Simulation summary

Task: estimate the r2SCAN result for triclinic Li$_{10}$Ge$_{5}$IrO$_{18}$ (space group P1).
Answer: volume per atom 9 Å^3/atom

Q: What does r2SCAN give for tetragonal CaPd$_{2}$AuGe (space group P4/nmm)?
A: The volume per atom is 19 Å^3/atom.

Q: What does r2SCAN+rVV10 give for MgO2 (space group Pa-3)?
A: The volume per atom is 9 Å^3/atom.

Q: What does r2SCAN+rVV10 give for monoclinic Cs$_{3}$VO(CO$_{3}$)(O$_{2}$)$_{2}$ (space group Cm)?
A: The volume per atom is 18 Å^3/atom.
Experiment gives Cs3VO(CO3)(O2)2 (Cm) a volume of 18.91 Å³/atom (296 K, diffraction).

Q: What does r2SCAN give for CaAu4Cd2 (space group I4/mmm)?
A: The volume per atom is 20 Å^3/atom.

Task: estimate the r2SCAN result for Ca2HgSn (space group Fm-3m).
Answer: volume per atom 28 Å^3/atom

Task: estimate the PBE result for orthorhombic ScPtIn (space group Pnma).
Answer: volume per atom 20 Å^3/atom

Task: estimate the r2SCAN result for tetragonal Sm$_{3}$Bi$_{2}$ (space group I4/mmm).
Answer: volume per atom 32 Å^3/atom